Simulation summary

Calculations on NbNi (No. 123) (in the unit cell of VNi) with PET-OMat-S (machine-learned potential) (remark: without LO-TO splitting) yield a highest Γ-point phonon frequency of 354 cm^-1.
Calculations on Al3B2GaP6 (No. 156) with r2SCAN+D3(BJ) yield an atomic volume of 17 Å3/atom.
Calculations on CdTe (uniaxial [001] strain of +1%) with PET-OMat-S (machine-learned potential) yield a strain energy per atom of 0.276 meV per atom and an axial stress under uniaxial loading (tensile positive) of 0.229 GPa.
Calculations on MgY4Se7 (Cm) (+1% uniaxial strain along [010]) with PBEsol yield a lowest ω_opt(Γ) (< 0 if imaginary) of 42.33 cm^-1.
With HSE06, we obtain for ordered Cs0.75Rb1.25Te (No. 6) a lowest ω_opt(Γ) (< 0 if imaginary) of 15.67 cm^-1.
Calculations on AlCTi2 (No. 166) (-1.5% (11-20) biaxial strain, out-of-plane dimension fixed) with r2SCAN yield a mean nearest-neighbour distance of 2.270 angstrom, a smallest first-neighbour distance of carbon of 2.080 angstrom and a largest C–ligand distance in the first coordination shell of 2.097 angstrom.
Calculations on RuZr2 (No. 139) with SCAN yield a ΔHf of -0.5 eV atom⁻¹.
With PET-MAD-S 1.6 (machine-learned potential), we obtain for AgCuS4Tl2 (No. 121) (ε_biax = +2.4% in the (001) plane) a lowest ω_opt(Γ) (< 0 if imaginary) of 47.85 cm^-1.
Calculations on Ba2O5Tl2 (No. 46) (ε_biax = +1.2% in the (001) plane) with PBEsol yield a lowest ω_opt(Γ) (< 0 if imaginary) of -231.0 cm^-1.
With SevenNet-l3i5 (machine-learned potential), we obtain for Cs2KPdCl5F (Cm) (on the lattice of Rb2KPdCl5F) a lowest ω_opt(Γ) (< 0 if imaginary) of 40.38 cm^-1.
With r2SCAN, we obtain for InN6Y5 (No. 10) (ε_biax = +2.4% in the (010) plane) a strain energy per atom of 18.02 meV per atom and an average in-plane normal stress (+ tensile, − compressive) of 8.104 GPa.
Calculations on Na2AgAuTe2 (P-6m2) with MACE-MPA-0 (machine-learned potential) (remark: without LO-TO splitting) yield a highest Γ-point phonon frequency of 149 cm^-1.
With r2SCAN, we obtain for SrBrCl (F-43m) a κl,avg (300 K) of 1.139 W/(m K) and a κl,avg (300 K, no isotope scattering) of 1.141 W/(m K).
Calculations on KRbSnZn (No. 11) (ε_biax = +3.6% in the (001) plane) with PBEsol yield a calculated band gap of 0.4 eV.
With r2SCAN, we obtain for C2GaSnV4 (No. 187) a D(E) averaged from about 0.2 eV below to about 0.2 eV above EF of 0.609 states/eV per atom.
Calculations on AgFeSb (No. 129) with PBEsol yield a lowest ω_opt(Γ) (< 0 if imaginary) of 69.54 cm^-1.
Calculations on Ag3Fe3O4 (No. 166) with PBEsol+DMFT (remark: not the ground state) yield a largest persistent d-electron local moment in the paramagnet of 3.621 μB and a maximum equal-time d-shell moment of 3.678 μB.
With PBEsol, we obtain for Si2CSn (Fmm2) (+1.5% biaxial strain in the (010) plane) a lowest ω_opt(Γ) (< 0 if imaginary) of 132.7 cm^-1.
In experiments on CoPt3 (Pm-3m), the saturation moment per atom is 0.7 μB. With HSE06, we obtain for L12-ordered CoPt3 a total magnetic moment per atom of 0.8 μB/atom.
With PBEsol, we obtain for Al2Au3Zn (No. 123) a bulk modulus K of 136 GPa.
Calculations on C3Si2Sn3 (No. 156) with r2SCAN yield a calculated band gap of 0.0 eV.
With MACE-MPA-0 (machine-learned potential), we obtain for BaLuP2Pd2 (No. 12) an atomic volume of 21 Å3/atom.
Calculations on BaMnWO6 (P312) (+2% uniaxial strain along [11-20], other dimensions held) with HSE06 yield a total magnetic moment per atom of 0.3 μB/atom.
Calculations on Au2Ge3Pd2SiSr2 (No. 5) with r2SCAN+SOC yield a calculated band gap of 0.0 eV.